compound & space group & case & lab value & method & remark & result \\
\hline
Cu$_2$La$_2$O$_{10}$V$_3$ & I4/mmm & - & - & DFT (r2SCAN) & - & maximum spin magnetic moment on a single atom 1.050 Bohr magnetons \\
ilmenite FeO$_3$Ti & - & - & formation enthalpy = -1231.9 kJ/mol, or -2.5537 eV/atom (ilmenite, 298.15 K) & revTPSS & doubtful: it includes the strain energy of another functional's geometry & formation energy from the elements -2.21 eV atom⁻¹ \\
face-centered cubic Co & - & - & bulk modulus = 182 GPa (300 K) & DFT (PBE) & - & bulk modulus K 217 GPa \\
ordered Ba$_{0.5}$Sr$_{0.5}$Ti$_{0.5}$Zr$_{0.5}$O$_3$ & F$\bar{4}$3m & (001) in-plane biaxial strain of -0.8% & - & DFT (PBEsol) & - & theoretical density 5.838 g/cm³; mean nearest-neighbour (NN) spacing 2.142 angstrom; minimum first-shell distance around Sr 2.838 angstrom; distance from Sr to its farthest first-shell neighbor 2.856 angstrom; out-of-plane strain normal to (001) 0.469 % \\
HfS$_8$VZr$_2$ & C2/m & - & - & DFT (PBE) & - & net magnetization 0.08 Bohr magnetons per atom \\
CdO & - & sheet, on the lattice of SnO & - & DFT (PBEsol) & - & EA 5.29 eV \\
BiSe$_4$V & Cmmm & - & - & DFT (PBEsol) & - & volume per atom 25.8 Å³/atom \\
ordered Hf$_{0.5}$Ti$_{0.5}$MoSi$_4$ & Pm & (100) in-plane biaxial strain of +0.8% & - & DFT (PBEsol) & - & DOS within ~0.4 eV of E$_F$ 0.421 states/eV per atom; energy difference ΔE with respect to the unstrained lattice 1.396 meV/atom; average in-plane stress (σ$_{xx}$ + σ$_{yy}$)/2 (tensile > 0) 1.910 GPa \\
RbBi2 & Fd-3m & on the lattice of CsBi2 & - & DFT (PBEsol) & - & mean nearest-neighbour (NN) spacing 3.603 angstrom; average of the 16 shortest interatomic distances from the Rb site 4.039 angstrom \\
O$_3$ScY & R3c & -2.25% strain applied along the [0001] axis & - & DFT-LDA & - & effective mass of electrons 0.94 m₀ \\
ordered MgS$_{0.5}$Se$_{0.5}$ & P3m1 & - & - & DFT (PBE) & - & calculated smallest direct gap 2.757 eV \\
MoTe$_4$Ti & P4/mmm & (001) in-plane biaxial strain of +0.75% & - & hybrid DFT (HSE06) & - & net magnetization 0.53 Bohr magnetons per atom \\
ordered Cd$_{0.5}$Mg$_{0.5}$S & R3m & - & - & DFT (PBE) & - & volume per atom 24.6 Å³/atom \\
O$_3$SiZn & R32 & +4.5% strain applied along the [11$\bar{2}$0] axis & - & DFT (PBE) & - & calculated smallest direct gap 3.432 eV \\
LiScCoH5 & P4/nmm & - & - & hybrid DFT (HSE06) & doubtful: the step to a band edge, which was taken from another method's bands, may not hold here & calculated smallest direct gap 1.304 eV \\
CuGaBr4 & - & sheet, +4% biaxial strain in its plane & - & optB88-vdW & - & energy difference ΔE with respect to the unstrained lattice 17.88 meV/atom; mean in-plane stress (σ$_{xx}$ + σ$_{yy}$)/2 (negative in compression) 1.551 N/m \\
ReSeTe & - & freestanding sheet & - & DFT (r2SCAN) & doubtful & E$_{vac}$ − E$_F$ 3.57 eV \\
zinc-blende HgSe & - & (111) in-plane biaxial strain of +2.4% & - & DFT (PBEsol) & - & energy difference ΔE with respect to the unstrained lattice 8.087 meV/atom; average in-plane stress (σ$_{xx}$ + σ$_{yy}$)/2 (tensile > 0) 1.973 GPa \\
AlMoRu$_2$ & Fm$\bar{3}$m & - & - & DFT (PBE) & - & formation energy from the elements -0.29 eV atom⁻¹ \\
cubic GaSb & - & -3% strain applied along the [111] axis & GaSb (F-43m): highest zone-centre phonon = 226 cm⁻¹ (by Raman scattering, on a bulk sample) & rev-vdW-DF2 & without LO-TO splitting & highest optical phonon frequency at Γ 217 cm⁻¹ \\
LaO$_3$Y & P$\bar{3}$m1 & (0001) in-plane biaxial strain of +3.6% & - & DFT (PBEsol) & - & calculated smallest direct gap 3.536 eV \\
KNbO$_6$SrZr & F$\bar{4}$3m & - & - & optB88-vdW & - & effective mass of electrons 0.48 m₀ \\
Cd6Se5Te & P3m1 & - & - & DFT (PBEsol) & - & formation energy from the elements -0.53 eV atom⁻¹ \\
AlCl3 & - & sheet, +3% biaxial strain in its plane & - & DFT (r2SCAN) & - & ionization energy 8.44 eV \\
ordered Sc$_{0.5}$Al$_{0.5}$N & R$\bar{3}$m & (11$\bar{2}$0) in-plane biaxial strain of +1% & - & DFT (PBE) & - & hole effective mass (harmonic mean over directions) 0.475 m₀; energy difference ΔE with respect to the unstrained lattice 2.971 meV/atom; average in-plane stress (σ$_{xx}$ + σ$_{yy}$)/2 (tensile > 0) 4.898 GPa \\
CdSe & Fm-3m & +3.6% uniaxial strain along [111] & - & DFT (PBE) & doubtful & DOS within ~0.2 eV of E$_F$ 0.184 states/eV per atom \\
HgSeSn$_2$Te$_2$ & P$\bar{3}$m1 & (0001) in-plane biaxial strain of -0.5% & - & PET-MAD-S 1.6 (machine-learned potential) & - & energy difference ΔE with respect to the unstrained lattice 0.294 meV/atom; average in-plane stress (σ$_{xx}$ + σ$_{yy}$)/2 (tensile > 0) -0.328 GPa \\
Co$_3$MoNi$_3$Ta & Pm & - & - & EAM (force field) & - & bulk modulus K 134 GPa \\
ordered MnSi$_{0.25}$Ge$_{0.75}$ & R3 & (11$\bar{2}$0) in-plane biaxial strain of +3% & - & DFT (PBE) & - & DOS within ~0.2 eV of E$_F$ 0.491 states/eV per atom; spin polarization near the Fermi level -21.38 %; maximum spin magnetic moment on a single atom 2.166 Bohr magnetons; energy difference ΔE with respect to the unstrained lattice 17.95 meV/atom; average in-plane stress (σ$_{xx}$ + σ$_{yy}$)/2 (tensile > 0) 7.254 GPa \\
GeS & - & freestanding sheet, isotropic in-plane strain of +1% & - & DFT (PBE) & without LO-TO splitting & highest optical phonon frequency at Γ 337 cm⁻¹ \\
C15b AuBe$_5$ & - & - & volume = 9.44 Å³/atom (diffraction) & DFT (PBE) & - & volume per atom 9.5 Å³/atom \\
CrB-type CaSi & - & under an applied pressure of 2 GPa & - & DFT-LDA & - & DOS within ~0.2 eV of E$_F$ 0.464 states/eV per atom \\